ordered PbS0.2Te0.8 (I4/mmm, No. 139), (001) in-plane biaxial strain of +2%, no out-of-plane cell relaxation | DFT-PBEsol | mean distance to the nearest neighbour 3.105 Å | shortest distance from Te to its first shell of neighbours 3.151 Å | longest distance from Te to its first shell of neighbours 3.311 Å
Au4MnO4 (I-42m, No. 121), uniaxial strain ε = +1.5% along [001] | DFT-PBE | mean transverse strain -0.581 %
Pb4SnS5 (I4/mmm) | DFT-PBEsol | volume 25.2 Å³ per atom
PbHgSeTe (P3m1, No. 156) | DFT (LDA) | volume 34.4 Å³ per atom
TaVSi4 (P2, No. 3), ε_biax = +2% in the (100) plane | DFT (LDA) | volume 13.6 Å³ per atom
TiCoAgAl (P4mm, No. 99), (001) in-plane biaxial strain of -3.6%, no out-of-plane cell relaxation | EAM (force field) (remark: doubtful: it relaxed to a cell whose proportions differ from the given one's by over 8%) | lowest optical phonon at the zone centre (negative if imaginary) 101.6 cm⁻¹
ordered Zr0.25Ti0.75O2 (C222, No. 21) | GFN1-xTB (tight binding) | volume 10.8 Å³ per atom
ZnAl4 (Ccce, No. 68) | LDA (VWN) (remark: doubtful: the k-mesh, or the interpolation on it, may be too coarse) | density of states within about 0.2 eV of the Fermi level 0.380 states/eV per atom
Fe2P (diiron phosphide) (Fm-3m, No. 225) | DFT-PBEsol | density of states within about 0.2 eV of the Fermi level 1.081 states/eV per atom | mean Fermi velocity 3.400 10⁵ m/s | spin polarisation near the Fermi level -59.76 % | largest spin moment on one atom 1.007 μB | Drude plasma energy (mean over directions) 5.989 eV | resistivity times mean free path, ρλ (mean over directions) 6.107 10⁻¹⁶ Ω m²; vs experimental value: Fe2P (P-62m): ordered moment 0.92 μB (single crystal, for Fe, 77 K, polarized neutron diffraction at liquid-nitrogen temperature)
Zn5HgS6 (P3m1, No. 156), lattice parameters set to Cd5HgS6 values | DFT-PBEsol | mean distance to the nearest neighbour 2.483 Å | mean distance from the Zn site to its 4 nearest neighbours 2.504 Å
K2PbSnICl5 (Pmmm, No. 47) | DFT-HSE06 | computed smallest direct gap 1.808 eV
Sc5AlN6 (C2/m, No. 12), (001) in-plane biaxial strain of +3%, no out-of-plane cell relaxation | DFT-PBE | energy relative to the unstrained cell 28.93 meV/atom | mean in-plane stress, positive in tension 13.50 GPa